First-principles data

AgBiSnSe$_{3}$ (P3m1) by r²SCAN+rVV10 → net magnetization 0.00 μB/atom
V$_{2}$SiO$_{4}$ (Fddd) by r²SCAN+U → net magnetization 0.00 μB/atom
KMn$_{2}$AsS (Cmmm) by r2SCAN → average volume per atom 23.0 Å³ per atom
TiVP$_{2}$ (Pnnm) by r2SCAN → net magnetization 0.00 μB/atom
CuSe$_{2}$Br (P2$_{1}$/c) by HSE06+D3 → theoretical E$_{g}$ 1.95 eV
CeCrO2N (Pnma) by r2SCAN → highest magnetic moment on any atom 2.18 μ_B, saturation magnetisation μ_0M_s 0.00 T, magnetic energy difference ΔE = E$_{other}$ − E$_{FM}$ (lowest-energy other order) -36 meV per magnetic atom
LaAuGa (P63/mmc), no spin by r2SCAN → average volume per atom 23.6 Å³ per atom
K2PtCl6-type Rb$_{2}$TeCl$_{6}$ by r²SCAN+rVV10 → average volume per atom 29.0 Å³ per atom; vs experiment: volume 29.66 Å³/atom (diffraction)
SiS$_{2}$OF$_{6}$ (P1) by HSE06 → theoretical minimum direct energy gap 4.68 eV
Ba2AuBi (Fm-3m) by r²SCAN+rVV10 → modulus of rigidity 17 GPa, Young's modulus of elasticity 45 GPa
orthoferrite SmFeO$_{3}$ (Pnma) by r²SCAN+U (remark: 4f levels left out) → theoretical minimum direct energy gap 2.68 eV; vs experiment: optical gap 2.06 eV
CoI2 (Pmc21) by r²SCAN+rVV10 → theoretical minimum direct energy gap 1.25 eV
LiLaMn$_{2}$O$_{6}$ (Pmc2$_{1}$) by r2SCAN → highest magnetic moment on any atom 2.36 μ_B, saturation magnetisation μ_0M_s 0.00 T, magnetic energy difference ΔE = E$_{other}$ − E$_{FM}$ (lowest-energy other order) -24 meV per magnetic atom
Zr$_{6}$Rh$_{2}$Pd (I4/mcm) by r2SCAN → theoretical density 7.98 g cm⁻³, atomisation energy per atom 6.01 eV/atom, electronic DOS g(E$_{F}$) 1.211 per eV per atom
Cs2LuAlO4 (I-4) by HSE06 → enthalpy of formation -2.61 eV/atom
CrSiSe3 (R-3) by r²SCAN+rVV10 → theoretical minimum direct energy gap 1.72 eV
LaNiO$_{3}$ (Pnma) by r²SCAN+U → highest magnetic moment on any atom 1.20 μ_B, saturation magnetisation μ_0M_s 0.20 T, absolute value of the spin polarization at E$_{F}$ 100 %, magnetic energy difference ΔE = E$_{other}$ − E$_{FM}$ (lowest-energy other order) 25 meV per magnetic atom
Rb$_{4}$Mg$_{2}$FeCl$_{11}$ (Amm2) by r²SCAN+U+rVV10 → enthalpy of formation -1.95 eV/atom
TaMoN$_{2}$ (P6$_{3}$/mmc) by PBE → theoretical density 12.03 g cm⁻³, energy relative to competing phases 31 meV/atom, atomisation energy per atom 7.00 eV/atom, electronic DOS g(E$_{F}$) 0.29 per eV per atom
β-Li2TiO3 (C2/c) by r²SCANh → theoretical minimum direct energy gap 4.69 eV, theoretical density 3.48 g cm⁻³, energy relative to competing phases -56 meV/atom; vs experiment: density 3.42 g/cm³
zircon-type YPO$_{4}$ by PBE → enthalpy of formation -3.02 eV/atom
CrICl$_{2}$ (C2/m) by r²SCAN+U+rVV10 → highest magnetic moment on any atom 2.83 μ_B, saturation magnetisation μ_0M_s 0.00 T, magnetic energy difference ΔE = E$_{other}$ − E$_{FM}$ (lowest-energy other order) -1 meV per magnetic atom
Li$_{3}$Cr$_{2}$O$_{5}$ (C2) by r2SCAN → enthalpy of formation -2.32 eV/atom
Dy$_{3}$HgC (Pm-3m) by r²SCAN+rVV10 → Fermi-level DOS projected onto Dy d orbitals 1.07 per eV per Dy atom